Crystal  Space group  Case  experiment  Functional  Volume [Å³/atom]
AlMoV$_4$  P4/mmm, #123  -  -  HSE  14
NiPdZn2As2  P-4m2  -0.75% uniaxial strain along [100]  -  r²SCAN  16
Ca$_2$MgRh$_2$  Immm, #71  -  -  HSE  21
CuEuIrZn  R3m, #160  -  -  MACE-MPA-0 (machine-learned potential)  20
Ge$_3$SiSr  I4mm, #107  -  -  HSE  22
NiAs-type CrTe  P63/mmc  -  volume = 21.31 Å³/atom (diffraction)  GGA-PBEsol  21
CuMgZr$_4$  P4/mmm, #123  -  -  SevenNet-l3i5 (machine-learned potential)  21
Ga3Al2AsSb4  R3m  -  -  PET-OMAD-S (machine-learned potential)  28
Pb$_3$SeSnTe$_3$  R3m, #160  -  -  r2SCAN+rVV10  32
CaP$_2$Zr  R-3m, #166  -  -  GGA-PBEsol  20
Ag$_2$LiS$_4$Sb  I-4, #82  -  -  optB86b-vdW  23
Ti$_4$WZn$_3$  P4/mmm, #123  -  -  r²SCAN  16